Q: What does DFT-r2SCAN give for tetragonal silicon disulfide in I4̄2d?
A: The calculated smallest valence-to-conduction band gap at the same k-point is 3.366 eV.

Q: What does GW (G₀W₀@PBE) give for half-Heusler TiCoSb in F-43m (+2.4% uniaxial strain along [110], other dimensions held)?
A: The calculated smallest valence-to-conduction band gap at the same k-point is 1.945 eV.

Q: What does DFT-PBE give for Si₂CO₆ in C222?
A: The calculated smallest valence-to-conduction band gap at the same k-point is 6.160 eV.

Q: What does DFT-HSE06 give for ordered AlP₀.₅Sb₀.₅ in R3m (biaxial ε∥ = -1.6%, (0001) plane)?
A: The calculated smallest valence-to-conduction band gap at the same k-point is 1.179 eV.

Q: What does optB88-vdW give for LiAlS2 in R3m (on the lattice of LiGaS2)?
A: The calculated smallest valence-to-conduction band gap at the same k-point is 1.532 eV.

Q: What does GW (G₀W₀@PBE) give for Al₃ScO₆ in P3̄m1?
A: The calculated smallest valence-to-conduction band gap at the same k-point is 6.255 eV.

Task: estimate the DFT-PBE result for ZnCdSeTe in P3m1.
Answer: calculated smallest valence-to-conduction band gap at the same k-point 0.653 eV

Q: What does DFT-PBEsol give for KLaTi2O6 in Amm2?
A: The calculated smallest valence-to-conduction band gap at the same k-point is 2.062 eV.

Q: What does HSE06@PBE give for Cs2BaSnBr2Cl4 in I4/mmm?
A: The calculated smallest valence-to-conduction band gap at the same k-point is 4.055 eV.

Q: What does DFT-r2SCAN give for ordered Hf₀.₅Ti₀.₅O₂ in I4̄m2?
A: The calculated smallest valence-to-conduction band gap at the same k-point is 2.890 eV.

Task: estimate the DFT-PBE result for Ba2ZrTiO6 in P4/mmm (+2.4% uniaxial strain along [100], other dimensions held).
Answer: calculated smallest valence-to-conduction band gap at the same k-point 2.307 eV

Task: estimate the DFT-PBEsol result for a sheet of HfSnS4 (+4.5% uniaxial strain along a shortest lattice vector).
Answer: calculated smallest valence-to-conduction band gap at the same k-point 0.672 eV

Task: estimate the HSE06@PBE result for Ga4Al4P3As5 in Pm.
Answer: calculated smallest valence-to-conduction band gap at the same k-point 1.859 eV

Q: What does DFT-HSE06 give for 3R-molybdenum disulfide in R3m?
A: The calculated smallest valence-to-conduction band gap at the same k-point is 2.259 eV.

Task: estimate the GW (G₀W₀@PBE) result for KTaO2S in P4/mmm (at 10 GPa).
Answer: calculated smallest valence-to-conduction band gap at the same k-point 2.010 eV

Task: estimate the HSE06@PBE result for a sheet of GeSe (+6% uniaxial strain along a shortest lattice vector, other dimensions held).
Answer: calculated smallest valence-to-conduction band gap at the same k-point 1.529 eV

Q: What does WC give for a freestanding sheet of BiSbSe₃?
A: The calculated smallest valence-to-conduction band gap at the same k-point is 0.848 eV.

Q: What does DFT-PBEsol give for ZrHfBa₂O₆ in P4/mmm?
A: The calculated smallest valence-to-conduction band gap at the same k-point is 3.454 eV.

As measured, unstrained GaP0.4As0.6 (alloy, F-43m) has a band gap of 1.91 eV (300 K).
Task: estimate the HSE06@PBE result for ordered GaP₀.₄As₀.₆ in Imm2 (-1% strain applied along the [010] axis).
Answer: calculated smallest valence-to-conduction band gap at the same k-point 1.815 eV

Task: estimate the DFT-PBE result for BeCd₃S₃Se in P3m1.
Answer: calculated smallest valence-to-conduction band gap at the same k-point 0.991 eV

Task: estimate the DFT-HSE06 result for CuNaSe in P4/nmm (-1.2% strain applied along the [110] axis).
Answer: calculated smallest valence-to-conduction band gap at the same k-point 1.262 eV

Task: estimate the DFT-HSE06 result for Sc₂GeSiO₇ in Cm.
Answer: calculated smallest valence-to-conduction band gap at the same k-point 6.718 eV

Measurements on Li3Sb (Fm-3m) find a smallest direct gap of 3.1 eV (film, optical).
Task: estimate the GW (G₀W₀@PBE) result for hexagonal lithium antimonide (external pressure of 1.5 GPa).
Answer: calculated smallest valence-to-conduction band gap at the same k-point 2.614 eV

When Cd0.5Zn0.5S0.5Se0.5 (wurtzite, P63mc) is measured, the band gap is 2.45 eV (film, 300 K, optical transmission).
Q: What does PBE0+D4 give for ZnCdSeS in Pmm2 (biaxial ε∥ = -3%, (001) plane)?
A: The calculated smallest valence-to-conduction band gap at the same k-point is 2.504 eV.

When unstrained Si3N4 (P31c) is measured, the optical gap is 5.6 eV (powder, diffuse reflectance edge).
Task: estimate the HSE06@PBE result for alpha-silicon nitride (biaxial ε∥ = -1.5%, (101̄0) plane).
Answer: calculated smallest valence-to-conduction band gap at the same k-point 6.028 eV

Task: estimate the HSE06@PBE result for MgPbS₂ in R3m (external pressure of 6 GPa).
Answer: calculated smallest valence-to-conduction band gap at the same k-point 2.130 eV

Q: What does HSE06@PBE give for a sheet of InGaSe2?
A: The calculated smallest valence-to-conduction band gap at the same k-point is 2.526 eV.

Q: What does HSE06@PBE give for Ag2TaNbO6 in C2/c?
A: The calculated smallest valence-to-conduction band gap at the same k-point is 3.904 eV.

Q: What does DFT-PBE give for Ga2AlAs3 in Imm2?
A: The calculated smallest valence-to-conduction band gap at the same k-point is 0.685 eV.

Q: What does mBJ give for Hf₂Al₂O₇ in C2/m?
A: The calculated smallest valence-to-conduction band gap at the same k-point is 5.661 eV.

Q: What does DFT-PBE give for Sn₂CdZnO₄ in Amm2 (remark: doubtful: the gap is so narrow that the bands may be crossed or inverted)?
A: The calculated smallest valence-to-conduction band gap at the same k-point is 0.917 eV.

Task: estimate the PBE0@PBE result for SnZnO₂ in Pmm2.
Answer: calculated smallest valence-to-conduction band gap at the same k-point 2.698 eV